Calculated properties

Calculations on MnAs (space group Fm-3m) with r2SCAN meta-GGA yield a density of 6.04 g/cm³, an energy above competing phases of 48 meV/atom, a cohesive energy of 3.45 eV/atom and a states at Fermi level of 0.30 per eV per atom. As measured, MnAs (P63/mmc) has a density of 6.17 g/cm³ (powder, 293 K).
With r2SCAN+rVV10, we obtain for KSc21Te32 (space group P2/m) a formation energy of -1.42 eV per atom.
With DD-RSH-CAM with spin-orbit coupling, we obtain for Be27PoS26 (space group F-43m, #216) a computed band gap of 3.43 eV.
With r2SCAN meta-GGA, we obtain for PbO2 (lead dioxide) (space group P2/m, #10) a volume of 14.9 Å³ per atom. Experimentally, PbO2 (P42/mnm) has a volume of 13.88 Å³/atom (diffraction).
With r2SCAN meta-GGA, we obtain for BaSr2BiI2Br (space group P4/mmm, #123) a shear modulus of 14 GPa and a Young's modulus of 36 GPa.
With r2SCAN+U+rVV10, we obtain for MgHg2 (space group P-3m1, #164) a bulk modulus of 52 GPa.
Calculations on S-site P (P_S) in Cu2CdSiS4 (space group Pc, #7) with the study of a defect (r2SCAN, against HSE06's band edges) yield a defect's formation energy in mid-gap, under the growth that favours it of 0.73 eV.
Calculations on a H interstitial defect (H_i) in WBS3 (space group R3m, #160) with the study of a defect (r2SCAN+rVV10, against HSE06's band edges) yield a defect's formation energy in mid-gap, under the growth that favours it of 2.36 eV.
Calculations on LiGa3Te5 (space group P2_13, #198) with r2SCAN+rVV10 (remark: with most of the surface rearranged) yield a mean surface energy of the equilibrium shape of 0.32 J/m², a flatness of the equilibrium shape of 1, an elongation of the equilibrium shape of 1, a sphericity of the equilibrium shape of 0.95 and a formation energy of a 5 nm particle of -0.435 eV per atom.
With r2SCAN+U+rVV10, we obtain for Cu13O12(O2) (space group P-1, #2) a density of 6.47 g/cm³ and an energy above competing phases of 49 meV/atom.
With HSE06, as a correction to r2SCAN+rVV10, we obtain for the (1 0 0) surface plane of Tl2Nb4O11 (space group C2/c, #15) an ionisation energy by HSE06 of 5.31 eV and an electron affinity by HSE06 of 2.16 eV.
Calculations on the (1 1 6) surface plane of Mg2SeF2 (space group I4_1/amd, #141) with r2SCAN meta-GGA yield a surface energy of 0.50 J/m².
With r2SCAN meta-GGA, we obtain for CsTb7Ni4Cu12Si14As2 (space group P4/mmm, #123) a shear modulus of 57 GPa and a Young's modulus of 144 GPa.
Calculations on the (2 0 -1) surface plane of YBi22MoAs8Te24 (space group Cm, #8) with r2SCAN+rVV10 (remark: may be polar) yield a surface energy of 0.38 J/m².
Calculations on Si3P4 (space group I-42m, #121) (carriers: electrons) with PBEsol, with the gap widened to HSE06's yield an electronic permittivity with the gap widened to HSE06's of 11.0 and a static permittivity with the gap widened to HSE06's of 12.6.
Calculations on a neutral vacant S site (Va_S) in Sr3Zn2As2S2 (space group C2/c, #15) with r2SCAN+rVV10 yield a change of the net moment by a vacancy of 0.00 μB.
Calculations on GaGePN4 (space group R3, #146) with HSE06 hybrid DFT yield a formation energy of -0.40 eV per atom.
Calculations on Nb7C6Sb2 (space group P-3m1, #164) with r2SCAN meta-GGA yield a volume of 14.2 Å³ per atom.
Calculations on 2H-molybdenum diselenide (space group P6_3/mmc, #194) with HSE06 hybrid DFT yield a computed band gap of 1.61 eV. Measurements on it find a band gap of 1.1 eV (n-type).
With r2SCAN meta-GGA, we obtain for ordered Mg0.5Zn0.5AlAsTe (space group P-42_1m, #113) a shear modulus of 28 GPa and a Young's modulus of 71 GPa.
Calculations on LaWN3 (lanthanum tungsten nitride) (space group Pca2_1, #29) with HSE06 hybrid DFT yield a computed least direct gap of 1.71 eV, a computed band gap with spin-orbit coupling of 1.71 eV, a density of 9.46 g/cm³ and an energy above competing phases of -53 meV/atom. Experimentally, LaWN3 (R3c) has a smallest direct gap of 2.2 eV (powder) and a band gap of 1.2 eV (powder).
With r2SCAN meta-GGA, we obtain for the (1 0 0) surface plane of Li2Mo2Se3 (space group P-1, #2) a surface energy of 0.33 J/m².
With r2SCAN meta-GGA, we obtain for the (21-30) surface plane of Mo3N4 (space group P6_3/m, #176) a work function of 5.04 eV.
With r2SCAN meta-GGA, we obtain for the (0 1 0) surface plane of Hf2ZrO6 (space group Pbcn, #60) (against: GaN) (remark: about 0.9 eV less on a face of like energy) a semilocal ionisation energy of 7.58 eV and a semilocal electron affinity of 2.49 eV.
With r2SCAN meta-GGA, we obtain for the (1 0 2) surface plane of HfTi2N3 (space group Pnma, #62) a surface energy of 1.62 J/m².
With r2SCAN meta-GGA, we obtain for Y2AlN3 (space group C2/c, #15) a density of 5.18 g/cm³, an energy above competing phases of 141 meV/atom and a cohesive energy of 6.07 eV/atom.
Calculations on V2Si4O13 (space group C2, #5) with r2SCANh yield a formation energy of -2.78 eV per atom.
Calculations on BiRhO3 (space group Cmcm, #63) (gap: HSE06, wavelength: 589, thickness: 500) with r2SCAN with independent particles and HSE06's gap, at long wavelengths yield a long-wave refractive index by independent particles of 2.88 and a long-wave birefringence by independent particles of 0.198.
Calculations on Ir6Pd2B8Br3 (space group P-1, #2) with r2SCAN meta-GGA yield a density of 7.85 g/cm³, an energy above competing phases of 100 meV/atom, a cohesive energy of 5.73 eV/atom and a states at Fermi level of 0.12 per eV per atom.
With r2SCAN meta-GGA, we obtain for the (1 3 0) surface plane of Li6TlSn8Br24 (space group C2, #5) a surface energy of 0.11 J/m².
With r2SCAN meta-GGA, we obtain for rhombohedral aluminium fluoride a shear modulus of 69.6 GPa and a Young's modulus of 140 GPa.
Calculations on Pb3Se2S (space group Pmmn, #59) with r2SCAN+rVV10 (remark: without spin-orbit coupling) yield a computed band gap of 0.56 eV.